Simulation summary

Formula  Space group  System  Functional  Remark  Result  measured
Cd7S6Se  R3m  -1% biaxial strain in the (0001) plane  PW91  -  harmonic mean of the directional hole effective masses 0.387 m_e; strain energy 1.485 meV atom⁻¹; average of the two in-plane principal stresses (tension taken as positive) -0.874 GPa  -
HgAsSe2  R-3m  -  WC  -  formation energy per atom -0.1 eV/atom  -
beta-GaSe  P63/mmc  +3.38% shear strain between [1-100] and [0001]  SCAN  -  harmonic mean of the directional hole effective masses 0.261 m_e  unstrained GaSe (hexagonal, P63/mmc): hole mass 0.8 m_e (in the basal plane)
fluorite cadmium fluoride  Fm-3m  +0.8% biaxial strain parallel to (111)  PBE  without LO-TO splitting  maximum zone-center phonon frequency (no LO-TO splitting) 285 cm^-1  unstrained CdF2 (Fm-3m): highest zone-centre phonon 315 cm⁻¹ (300 K, Raman scattering)
Na3BiSe3  P213  pressure: 0.5 GPa  PBE  -  effective mass of electrons 0.88 m_e  -
ordered Zr0.75Hf0.25  Pm-3m  -  PBEsol  -  minimum optical phonon frequency ω_min at the Γ point (imaginary modes negative) 101.3 cm^-1  -
Fe2Co2PdNi3  Pmm2  -  r²SCAN  -  density of states within about 0.2 eV of the Fermi energy 0.556 states/eV per atom; spin polarization P close to the Fermi level -53.91 %; largest atomic spin magnetic moment 3.170 Bohr magnetons  -
InGa5Te6  -  2D sheet, +2.4% in-plane biaxial strain  r²SCAN  -  harmonic mean of the directional hole effective masses 0.509 m_e; strain energy 7.710 meV atom⁻¹; average in-plane stress (tensile positive) 1.271 N/m  -
CdSbSnBr  Pmmn  -1.5% [010] uniaxial strain  PBEsol  -  maximum first-shell Cd–neighbour separation r_max 2.987 angstrom; average transverse strain 0.558 %  -
AgCuO  Cmme  +2% uniaxial strain along [001]  PBEsol  -  cell parameter a 5.913 angstrom; crystallographic density Dx 7.045 g cm⁻³; nearest-neighbor distance averaged over all atoms 1.906 angstrom; shortest Cu–neighbor distance in the first coordination shell 1.809 angstrom; maximum first-shell Cu–neighbour separation r_max 1.809 angstrom; average transverse strain -0.695 %  -
aluminum monoselenide  -  2D sheet, +0.75% uniaxial strain along the shortest lattice vector  r²SCAN  -  ionization potential (IP) 5.3 eV  -
tetragonal Rb2KScF6  -  -  LDA  -  formation energy per atom -3.7 eV/atom  -
Fe3Ni3AlSb  Amm2  -  SevenNet-l3i5 (machine-learned potential)  -  Hill shear modulus 46.33 GPa; E_VRH 126.7 GPa; Poisson's ratio from the Hill-averaged bulk and shear moduli 0.367; longitudinal sound speed in the polycrystalline material 5.209 km s⁻¹; speed of sound (shear waves, polycrystal) 2.387 km s⁻¹; elastic Debye temperature θD 344.5 K  -
C40 CrSi2  P6222  -  PBE  -  average volume per atom 12 Å^3/atom  volume 12.02 Å³/atom (diffraction)
GeSi3O8  C2  +4.5% biaxial strain in the (001) plane  PBE  -  strain energy 9.252 meV atom⁻¹; average of the two in-plane principal stresses (tension taken as positive) 2.248 GPa  -
Ca2Bi2Te5  P-3m1  -  rVV10  -  average volume per atom 36 Å^3/atom  -
TiS2  P-3m1  -  optB88-vdW  -  bulk modulus K 45 GPa  bulk modulus 45.9 GPa
Si4CSn3  Pm  at 1 GPa  r²SCAN+rVV10  -  average volume per atom 22 Å^3/atom  -
Al2B2N3P  Pmm2  pressure: 1 GPa  rev-vdW-DF2  -  computed min. direct gap 2.017 eV  -
CaCd2Sb2  P-3m1  -  PBE+D3  -  average volume per atom 28 Å^3/atom  volume 28.44 Å³/atom (diffraction)
BeGeP2  I-42d  -3% [001] uniaxial strain  RPBE  -  strain energy 6.317 meV atom⁻¹; applied uniaxial stress (σ > 0 for tension) -3.602 GPa  -
ordered MgTe0.5Se0.5  P-6m2  -  PBEsol  -  bulk modulus K 56 GPa  -
PbMnSe2  I41/amd  -  PW91  -  largest atomic spin magnetic moment 4.317 Bohr magnetons  -
Zr5C2N3  C2/m  [010]–[100] shear strain: +1.8%  SevenNet-0 (machine-learned potential)  -  strain energy 1.799 meV atom⁻¹; shear stress τ 2.535 GPa  -
InAg3O2  R-3m  -  PBE+D3(BJ)  -  density of states within about 0.2 eV of the Fermi energy 0.145 states/eV per atom  -
Ga6PAs3Sb2  Cm  -  PBEsol  -  density of states within about 0.4 eV of the Fermi energy 0.321 states/eV per atom  -
antimony sulfide  Pnma  -  PET-MAD-S 1.6+D3(BJ) (machine-learned potential)  -  average volume per atom 25 Å^3/atom  volume 24.30 Å³/atom (diffraction)
D023 ZrAl3  I4/mmm  -  PBEsol  -  formation energy per atom -0.5 eV/atom  formation enthalpy -196 kJ/mol (Knudsen effusion)
Zr2TaC  P63/mmc  -  SevenNet-0 (machine-learned potential)  -  elastic constant C44 8.81 GPa  -
Ga5Al3N8  Cm  +0.75% uniaxial strain along [001]  PBEsol  -  cell parameter a 11.61 angstrom; unit-cell parameter b 3.149 angstrom; unit-cell edge length c 11.00 angstrom; crystallographic density Dx 5.079 g cm⁻³; nearest-neighbor distance averaged over all atoms 1.915 angstrom; shortest N–neighbor distance in the first coordination shell 1.896 angstrom  -
Ta4WC5  R-3m  +1.5% biaxial strain parallel to (0001)  PBE  -  cell parameter a 3.201 angstrom; unit-cell edge length c 38.12 angstrom; crystallographic density Dx 14.25 g cm⁻³; nearest-neighbor distance averaged over all atoms 2.238 angstrom; shortest C–neighbor distance in the first coordination shell 2.220 angstrom; maximum first-shell C–neighbour separation r_max 2.258 angstrom  -
La2ZnTi3O10  I-4m2  -0.8% biaxial strain parallel to (110)  PBE  -  average volume per atom 13 Å^3/atom  -